At the PET-OMAD-S (machine-learned potential) level, SnPb3SeTe2S (space group Pmm2) ((001)-plane biaxial strain: +1.6%, cell clamped out of plane) shows a strain energy Es of 4.860 meV per atom and a direction-averaged in-plane stress σip (positive for tension) of 1.554 GPa. At the HSE06 hybrid DFT level, SrCoSb (space group P63/mmc) (remark: doubtful: the run may have ended in a false, metastable or unconverged electronic or spin state) shows a bulk modulus of 65 GPa. At the DFT-LDA level, rhombohedral As (biaxially strained by +2.4% in the (0001) plane) shows a cell volume per atom of 20.9 Å³ per atom. As measured, unstrained As (R-3m) has a volume of 21.30 Å³/atom (4 K, diffraction). At the r²SCAN+D3(BJ)-ATM level, CS2 (space group Pnma) (at 0.5 GPa) shows a computed electronic band gap of 2.94 eV. According to r2SCAN meta-GGA, Mo3GeSi5 (space group I4mm) (biaxially strained by +2% in the (110) plane) has a computed electronic band gap of 0.00 eV. At the PBE0 level, PdSnSe4 (space group C2/m) (started as P-1) shows a computed electronic band gap of 0.89 eV. At the GFN1-xTB (tight binding) level, SiN2 (space group Pa-3) (-1.2% biaxial strain in the (001) plane) (remark: doubtful) shows an effective mass of electrons of 1.83 m_e. At the r2SCAN meta-GGA level, ordered Hf0.5Zr0.5Ag4 (space group C2/m) (remark: without LO-TO splitting) shows a maximum zone-center phonon frequency (no LO-TO splitting) of 209 cm⁻¹. According to DFT (PBEsol), GaIn4As3P2 (space group Imm2) has a cell volume per atom of 20.9 Å³ per atom. At the r2SCAN meta-GGA level, CaB6 (space group Pm-3m) (at the lattice parameters of BaB6) shows a VRH shear modulus G of 79.72 GPa, a Hill-averaged Young's modulus of 192.4 GPa, an elastic tensor component C11 of 351.9 GPa, an elastic tensor component C12 of -12.05 GPa and an elastic tensor component C44 of 42.43 GPa. In experiments on unstrained CaB6 (Pm-3m), the Young's modulus is 451 GPa (298 K). At the SCAN level, KCsSe (space group P4/nmm) (at the lattice parameters of CsTlSe) shows a hole effective mass (harmonic mean over directions) of 1.611 m_e and a median ħω of optical transitions of 5.836 eV. According to DFT (PBEsol), cubic antiperovskite SnCa3O (-0.75% [111] uniaxial strain) has a cell volume per atom of 21.6 Å³ per atom. In the lab, unstrained SnCa3O (Pm-3m) shows a volume of 22.59 Å³/atom (diffraction).